Computed values

- β-Si3N4 [P63/m], neutral Si vacancy, 28-atom cell: PBE (remark: doubtful: the moment doesn't fit the electron count, so bands are partly filled on this k-mesh) computed widest gap near the Fermi level 3.379 eV, computed gap between filled and empty levels 0.000 eV [measured: undoped Si3N4 (amorphous): band gap 5.0 eV (approximate value)]
- ordered Sr0.5Ca0.5F2 [R-3m], calcium-site indium, under -1.5% of biaxial strain in the (0001) plane ({111} on the underlying cubic axes), 1 in 4: PBEsol lattice constant a 3.901 Å, mean distance from the doped site to its 8 nearest neighbours 2.419 Å, change in volume per atom 1.066 %
- VTiSi2 [Cmmm], vanadium-site yttrium, 1 in 8: r²SCAN lattice constant a 3.722 Å, lattice constant b 4.604 Å, lattice constant c 6.779 Å, mean distance from the doped site to its 12 nearest neighbours 3.033 Å, change in volume per atom 6.780 %
- WMoC [P21/c], (001) surface, 12.2 Å film: PBE density of states within about 0.2 eV of the Fermi level 0.607 states/eV per atom
- rock salt BaSe (001) [Fm-3m], 6.7 Å film: r2SCAN+D3(BJ) surface energy 0.4 J/m2
- ZrCoH3 [Cmcm], (010) surface, 5.1 Å film: PBEsol (remark: doubtful) density of states within about 0.2 eV of the Fermi level 0.354 states/eV per atom
- RhCo [P-6m2], neutral Co vacancy, under +2% of biaxial strain in the (0001) plane, 36-atom cell: PBEsol density of states within about 0.4 eV of the Fermi level 1.295 states/eV per atom, spin polarisation near the Fermi level -9.99 %, net spin moment of the cell 41.65 μB, largest spin moment on one atom 1.963 μB
- CrSi [P213], (001) surface, 11.4 Å film: PBEsol (remark: doubtful) mean distance to the nearest neighbour 2.300 Å, distance between the film's outermost nuclei 9.971 Å, shortest distance between two atoms 2.207 Å
- ordered Sc0.5Ga0.5N (11-20) [P3m1], 5.0 Å film: PBE ionization potential 4.1 eV
- LaSi2TaO8 [I-4m2]: r2SCAN+D3(BJ)-ATM (remark: doubtful) electron effective mass 2.45 m_e
- Ga2AlP3 [P3m1], neutral missing phosphorus atom (next to 3 Al and 1 Ga), 24-atom cell: HSE06+D3(BJ) computed widest gap near the Fermi level 0.890 eV, computed gap between filled and empty levels 0.000 eV
- α-quartz SiO2 (0001), 10.9 Å film: PBE0@PBE computed smallest direct gap 6.517 eV [measured: bulk SiO2 (P42/mnm): optical gap 8.75 eV (single crystal, 290 K, optical absorption threshold)]
- TaNbWC3 (110) [I4mm], 4.4 Å film: MS2 (remark: doubtful: it includes the strain energy of another functional's geometry) surface energy 1.6 J/m2
- HfWN2 [P-6]: PBEsol density 14.36 g/cm³, mean distance to the nearest neighbour 2.106 Å, lattice constant a 5.183 Å, lattice constant c 5.821 Å, mean distance from Hf to its 3 nearest neighbours 2.123 Å
- MnFeNi (11-20) [P3m1], 3.6 Å film: PBE (remark: doubtful) computed band gap 0.0 eV
- In2AlP3 [P3m1], phosphorus-site arsenic (next to 4 In), 1 in 12: PBE substitution energy 0.1 eV
- LiFe6Ge4 (0001) [R-3m], 19.1 Å film: PBEsol work function 4.9 eV
- MgGeN2 [R3m]: PBE computed smallest direct gap 0.291 eV [measured: MgGeN2 (Pna21): band gap 4.28 eV (film, optical transmittance)]
- GaP [I-4m2], phosphorus-site selenium, under +2.4% of biaxial strain in the (001) plane, 1 in 16: LDA substitution energy 0.5 eV
- SiCO4 (110) [C2221], 13.5 Å film: PBE+D3 electron affinity 5.5 eV
- CuPt-type In0.5Ga0.5P (11-20), 4.0 Å film: HSE06@PBE ionization potential 5.9 eV
- MgGeO3 [C2/m], (001) surface, 17.2 Å film: PBE ionization potential 6.3 eV
- Ge3Si3N8 [P-6], In substituting for Ge, 1 in 6: PBE lattice constant a 7.995 Å, lattice constant c 3.055 Å, mean distance from the doped site to its 4 nearest neighbours 2.048 Å, change in volume per atom 3.322 %
- Ti2IrPtSi4 [Pm], Hf substituting for Ti (site 2 of 2), 1 in 8: PBE density of states within about 0.4 eV of the Fermi level 0.455 states/eV per atom
- MoAsF [R3m], 2D sheet, 3 layers: PBE (remark: doubtful) ionization potential 5.7 eV
- Ag2F (10-10) [P-3m1], 7.5 Å film: MS2 density of states within about 0.2 eV of the Fermi level 0.150 states/eV per atom
- Ga2AlNAs2 [Imm2], (010) surface, 5.7 Å film: HSE06 (remark: doubtful: the step to a band edge, which was taken from another method's bands, may not hold here) computed band gap 0.0 eV
- CoPd2Ni (110) [Pmm2], 8.5 Å film: PBEsol surface energy 1.9 J/m2
- TaO2 [I41/amd], (110) surface, 4.3 Å film: r²SCAN density of states within about 0.2 eV of the Fermi level 0.359 states/eV per atom
- ordered Ge0.1Si0.9 [Cm], silicon-site phosphorus (site 3 of 9), 1 in 27: TPSS computed widest gap near the Fermi level 0.599 eV, computed gap between filled and empty levels 0.000 eV
- Cd2AsCl [P3m1]: PBEsol+D3(BJ) computed band gap 0.0 eV
- WMoTeSSe2 [Pm]: PET-OMAD-S+D3(BJ) (machine-learned potential) formation energy -0.6 eV/atom